Calculated properties

monoclinic BaLiBSe3 [C2/m, no. 12] (6 GPa) was studied in DFT-HSE06 (remark: without LO-TO splitting), where its ω_max(Γ) equals 780 cm^-1.
Within PET-MAD-S 1.6 (machine-learned potential), monoclinic In5PAs2Sb2 [C2/m, no. 12] ([001], [010] shear strain component = +4.5%) is found to have a strain-induced change in total energy of 5.075 meV per atom and a τ_shear of 1.424 GPa.
Within r2SCAN+D3(BJ), orthorhombic NaKAuP [Ama2, no. 40] (remark: doubtful: it includes the strain energy of another functional's geometry) is found to have a formation energy from the elements of -0.55 eV/atom.
tetragonal CaPb4Se4S [I4/m, no. 87] was studied in DFT-PBEsol, where its atomic volume equals 27.4 Å^3/atom.
Within PBEsol+D3(BJ), triclinic ZnPSe2S [P-1, no. 2] is found to have a hole effective mass (harmonic mean over directions) of 0.587 m0 and a mixing energy relative to ZnPS3 and ZnPSe3 in the R-3 structure of 3.123 meV per atom.
TiMo2SiC4 [P3m1] was studied in optB86b-vdW, where its atomic volume equals 12.1 Å^3/atom.
Within DFT-PBEsol, monoclinic CdHgZn2Te3Se [Cm, no. 8] is found to have an atomic volume of 29.5 Å^3/atom.
Within DFT (LDA), rhombohedral NaFeO3 [R-3c, no. 167] (remark: not the ground state; doubtful: it includes the strain energy of another functional's geometry) is found to have a formation energy from the elements of -1.50 eV/atom.
orthorhombic CaLaSi2 [Cmcm, no. 63] (lattice parameters set to BaLaSi2 values) was studied in DFT-r2SCAN, where its density of states N(E) averaged over approximately EF ± 0.2 eV equals 0.530 states/eV per atom.
tetragonal Rb2TeO2F4 [I4/m, no. 87] (-1.6% strain applied along the [001] axis) was studied in DFT-r2SCAN, where its static εr equals 4.9.
Within DFT-HSE06, Li2PbSnS2Se2 [C2] is found to have a computed band gap of 2.55 eV.
Cd3SSeTe [Imm2] was studied in DFT-HSE06, where its computed minimum vertical band gap equals 1.389 eV.
Within DFT-PBEsol, tetragonal CaZn4 [I4/mmm, no. 139] (lattice parameters set to CaAl4 values) is found to have a 300 K lattice-scattering resistivity in the basal plane of 17.16 μΩ-cm, a phonon-limited resistivity along the c axis at room temperature of 21.86 μΩ-cm, an electron-phonon coupling constant λ of 0.759 and an electron mean free path at room temperature of 5.288 nm.
tetragonal BaLaO [P4/nmm, no. 129] was studied in DFT-r2SCAN (remark: without LO-TO splitting), where its ω_max(Γ) equals 369 cm^-1.
Within r2SCAN+D3(BJ), rhombohedral YCa2SbO6 [R3, no. 146] is found to have a hole effective mass (harmonic mean over directions) of 3.077 m0.
cubic ScNiPdIn [F-43m, no. 216] was studied in DFT-PBEsol, where its atomic volume equals 16.0 Å^3/atom.
tetragonal LiZn2ScSe4 [I-42m, no. 121] (lattice parameters set to LiZn2GaSe4 values) was studied in DFT-r2SCAN (remark: without LO-TO splitting), where its ω_max(Γ) equals 398 cm^-1.
tetragonal Y2ScInN4 [P4/mmm, no. 123] was studied in DFT-r2SCAN (remark: doubtful), where its lowest zone-center optical phonon frequency (negative if imaginary) equals -154.0 cm^-1.
SrCa2Cd3O6 [C2/m] was studied in WC (remark: doubtful: it includes the strain energy of another functional's geometry), where its mixing energy relative to SrCa5O6 and SrCd5O6 in the C2/m structure equals -12.25 meV per atom.
tetragonal CuPdP [P4/nmm, no. 129] was studied in r2SCAN+rVV10, where its formation energy from the elements equals -0.18 eV/atom.
tetragonal Sr2AlNbO6 [P4/mmm, no. 123] was studied in DFT (LDA), where its hole effective mass (harmonic mean over directions) equals 1.232 m0.
Within DFT-PBEsol, rhombohedral perovskite KNbO3 (+0.5% (10-10) biaxial strain) (remark: without LO-TO splitting) is found to have an ω_max(Γ) of 575 cm^-1. Experiment gives unstrained KNbO3 (R3m) a highest zone-centre phonon of 600 cm⁻¹ (A1(TO) frequency).
Sr2N2Cl [C2/c] (-3% biaxial strain in the (001) plane) was studied in r2SCAN-L, where its density of states N(E) averaged over approximately EF ± 0.2 eV equals 0.446 states/eV per atom.
tetragonal Tl4H3F [I4/mmm, no. 139] was studied in DFT-PBEsol (remark: without LO-TO splitting), where its ω_max(Γ) equals 363 cm^-1.